Calculated properties

Task: estimate the DFT (r2SCAN) result for lithium at the aluminum position (Li(Al)) in purple gold (AuAl2) (on 1 of 32 sublattice sites).
Answer: unit-cell parameter a 6.012 Å, average of the 4 shortest interatomic distances from the doping site 2.656 Å and relative change in volume per atom 0.077 %

Experiment gives LiGaSi2O6 (C2/c) a = 9.593, b = 8.584, c = 5.284 Å (powder, 295 K, X-ray diffraction, on the paper's own axes).
Q: What does hybrid DFT (HSE06) give for LiGaSi2O6 (space group C2/c)?
A: The unit-cell parameter a is 9.593 Å, the b lattice parameter is 8.630 Å, the unit-cell parameter c is 5.276 Å, the ρ is 3.718 g/cm³, the mean NN distance is 1.683 Å and the lattice parameter β (conventional cell) is 110.6 degrees.

Q: What does DFT (r2SCAN) give for ordered In0.2Al0.8N (space group I-4)?
A: The unit-cell parameter a is 7.082 Å and the unit-cell parameter c is 4.501 Å.

Task: estimate the DFT (r2SCAN) result for Ge substituting for Al (site 1 of 2) in AlH3 (space group Cmcm) (1 in 18).
Answer: unit-cell parameter a 6.489 Å, b lattice parameter 11.17 Å, unit-cell parameter c 6.603 Å, average of the 6 shortest interatomic distances from the doping site 1.725 Å and relative change in volume per atom 2.252 %

Q: What does DFT (r2SCAN) give for bismuth at the tin position (Bi(Sn)) in SnWO5 (space group C2) (on 1 of 4 sublattice sites)?
A: The unit-cell parameter a is 12.83 Å, the b lattice parameter is 4.882 Å, the unit-cell parameter c is 5.622 Å, the average of the 6 shortest interatomic distances from the doping site is 2.211 Å and the relative change in volume per atom is 2.671 %.

Q: What does DFT (r2SCAN) give for Ti2MoCu (space group Fm-3m)?
A: The unit-cell parameter a is 6.197 Å.

Task: estimate the hybrid DFT (HSE06) result for ordered Hg0.25Zn0.75Te (space group Cm).
Answer: unit-cell parameter a 14.65 Å, b lattice parameter 4.416 Å, unit-cell parameter c 7.657 Å, ρ 6.176 g/cm³, mean NN distance 2.678 Å and lattice parameter β (conventional cell) 99.94 degrees

Task: estimate the DFT (r2SCAN) result for aluminum at the silicon position (Al(Si)) (site 5 of 5) in TiW4Si10 (space group I4/mmm) (x_Al = 5%).
Answer: unit-cell parameter a 3.203 Å, unit-cell parameter c 39.79 Å, average of the 10 shortest interatomic distances from the doping site 2.686 Å and relative change in volume per atom 0.751 %

Task: estimate the DFT (r2SCAN) result for germanium at the bismuth position (Ge(Bi)) in Ti6ZnBi (space group Pm-3) (on 1 of 4 sublattice sites).
Answer: unit-cell parameter a 5.141 Å, average of the 12 shortest interatomic distances from the doping site 2.801 Å and relative change in volume per atom -1.900 %

Q: What does DFT (r2SCAN) give for Zr2Sn6S11BrTe4 (space group Cm)?
A: The unit-cell parameter a is 13.35 Å, the b lattice parameter is 8.007 Å and the unit-cell parameter c is 13.25 Å.

Task: estimate the DFT (r2SCAN) result for In substituting for Ir in Mn2IrRhCo2Al2 (space group P-4m2) (1 in 4).
Answer: unit-cell parameter a 4.191 Å, unit-cell parameter c 5.927 Å, average of the 8 shortest interatomic distances from the doping site 2.690 Å and relative change in volume per atom 2.928 %

Task: estimate the DFT (PBEsol) result for Pd5Ni2 (space group I4/mmm).
Answer: unit-cell parameter a 2.697 Å, unit-cell parameter c 25.84 Å, ρ 11.47 g/cm³, mean NN distance 2.579 Å and smallest interatomic separation 2.398 Å